DFT results

tetragonal C4Si3Ti (space group P-4m2, no. 115), at a pressure of 16 GPa | DFT-r2SCAN | computed smallest direct gap: 1.594 eV
hexagonal PbTe (lead telluride) (space group P63/mmc, no. 194) | DFT-HSE06 | computed smallest direct gap: 0.520 eV [measured: PbTe (rocksalt, Fm-3m): smallest direct gap 0.32 eV (300 K, direct)]
rhombohedral Cd3MgSeTe3 (space group R3m, no. 160) | PBE0 | computed smallest direct gap: 2.316 eV
cubic AuSbSr2 (space group Fm-3m, no. 225) | sX-LDA | computed smallest direct gap: 0.800 eV
monoclinic AlAu2InS2Se2 (space group C2, no. 5), (010) biaxial strain, ε_∥ = -3%, ε_⊥ = 0 | r2SCANh | computed smallest direct gap: 2.902 eV
hexagonal BaHMgP (space group P63mc, no. 186) | PBEsol+D3(BJ)+SOC | computed smallest direct gap: 1.418 eV
hexagonal MoS4W (space group P-6m2, no. 187) | HSE06+D3(BJ) | computed smallest direct gap: 1.922 eV [measured: MoS4W (alloy, P63/mmc): smallest direct gap 1.92 eV (80 K, reflectance)]
rhombohedral Al3In2N5 (space group R-3m, no. 166) | HISS | computed smallest direct gap: 4.515 eV
monoclinic Ba2Sb2Se5 (space group P21/c, no. 14) | DD-PBE0 | computed smallest direct gap: 1.920 eV
hexagonal Na3Sb (space group P63/mmc) | DFT-PBEsol | computed smallest direct gap: 0.439 eV [measured: band gap 1.1 eV (hexagonal, n-type photocathode)]
orthorhombic Cs3InP2 (space group Ibam, no. 72) | sX-LDA | computed smallest direct gap: 0.763 eV
beta-cristobalite-type GeO2 (space group I-42d) | DFT-HSE06 | computed smallest direct gap: 6.009 eV [measured: GeO2 (rutile, P42/mnm): band gap 4.68 eV (10 K, optical absorption)]
monoclinic Al2PSb (space group Cm, no. 8), cell parameters taken from Ga2PSb | HISS | computed smallest direct gap: 1.710 eV
rhombohedral AlAsBN (space group R3m, no. 160) | DFT (LDA) | computed smallest direct gap: 0.662 eV
monoclinic LaO8Ta2Y (space group P2, no. 3), under biaxial strain of -2.4% in the (001) plane | DFT-r2SCAN | computed smallest direct gap: 4.767 eV
triclinic AlAsIn3P2Sb (space group P1, no. 1), ε_[010] = -1%, uniaxial | DFT-HSE06 | computed smallest direct gap: 1.223 eV | strain energy per atom: 0.512 meV atom⁻¹ | uniaxial stress σ (positive in tension): -0.601 GPa
tetragonal scheelite bismuth vanadate, under biaxial strain of +1% in the (001) plane | DD-r2SCANH | computed smallest direct gap: 3.622 eV
trigonal AlIn2P2Sb (space group P3m1, no. 156), cell parameters taken from In2AlP2As | DFT-HSE06 | computed smallest direct gap: 1.340 eV
orthorhombic O8SiTiZr2 (space group Cmm2, no. 35) | GW (G₀W₀@HSE06) | computed smallest direct gap: 4.406 eV
trigonal SSeZn2 (space group P3m1, no. 156), (0001) biaxial strain, ε_∥ = +1%, ε_⊥ = 0 | WC | computed smallest direct gap: 1.306 eV
Mg3Sn2Te5 (space group C2/m) | DFT-r2SCAN | computed smallest direct gap: 0.940 eV
trigonal GaInP2 (space group P3m1, no. 156), under uniaxial strain of -2.25% in the [1-100] direction, other dimensions fixed | DFT-HSE06 | computed smallest direct gap: 1.531 eV [measured: unstrained GaInP2 (alloy, F-43m): band gap 1.9 eV (295 K)]
monoclinic Ca6O2Se3 (space group C2/m, no. 12), under biaxial strain of +1% in the (001) plane | r2SCANh | computed smallest direct gap: 1.154 eV | strain energy per atom: 1.716 meV atom⁻¹ | average in-plane stress (tensile positive): 1.194 GPa
hexagonal BrCaNSr (space group P63mc, no. 186) | DFT-HSE06 | computed smallest direct gap: 3.359 eV
rhombohedral aluminum carbide (space group R-3m, no. 166) | WC | computed smallest direct gap: 1.976 eV
trigonal AlBP2 (space group P3m1, no. 156), ε_[11-20] = -2%, uniaxial | DFT-r2SCAN | computed smallest direct gap: 1.503 eV
monoclinic AuCaO2 (space group C2/m, no. 12) | SCAN0 | computed smallest direct gap: 3.325 eV
monoclinic GeN4Sc2Zn (space group Pm, no. 6) | DFT-r2SCAN | computed smallest direct gap: 1.512 eV
C40 chromium disilicide, under uniaxial strain of -3.6% in the [0001] direction, other dimensions fixed | MS1 | computed smallest direct gap: 0.971 eV [measured: unstrained CrSi2 (P6222): smallest direct gap 0.67 eV (optical absorption)]
monoclinic CdHgMgSe3 (space group Cm, no. 8) | HSEsol | computed smallest direct gap: 1.406 eV
orthorhombic CdPb2S3 (space group Immm, no. 71) | DFT-PBEsol | computed smallest direct gap: 1.073 eV
trigonal BGa2P3 (space group P3m1, no. 156), ε_[0001] = +2.4%, uniaxial | evGW0@r2SCAN | computed smallest direct gap: 1.916 eV